1. trigonal Mg3W4Se4S4Cl6 in P3: r²SCAN+rVV10 volume 21.8 Å³ per atom
2. Ge31MoAsTe7Se24 in Cm: r²SCAN+rVV10 volume 23.9 Å³ per atom
3. TiP-type HfAs: r²SCAN volume 19.8 Å³ per atom
4. Be2GeO4 in P-1: r²SCAN volume 9.5 Å³ per atom
5. monoclinic AgCuZnSiS4 in Pc: HSE06 volume 19.7 Å³ per atom
6. trigonal HfAl4C4 in P3m1: r²SCAN volume 11.7 Å³ per atom
7. tetragonal TbSbTe in P4/nmm: r²SCAN+rVV10 volume 28.0 Å³ per atom
8. orthorhombic GaSI in Pca2_1: HSE06+D3 volume 29.1 Å³ per atom
9. Cu6IrO8 in Immm: r²SCAN volume 11.4 Å³ per atom
10. T′-lanthanum cuprate: r²SCAN+U+rVV10 volume 14.2 Å³ per atom; vs experimental value: La2CuO4 (Cmce): volume = 13.63 Å³/atom (diffraction)
11. monoclinic Ba16Al7TiSnSb7S40 in Cm: HSEsol volume 26.4 Å³ per atom
12. monoclinic MoS2 (molybdenum disulfide) in C2/m: r²SCAN+D4 volume 18.1 Å³ per atom; vs experimental value: MoS2 (R3m): volume = 17.68 Å³/atom (diffraction)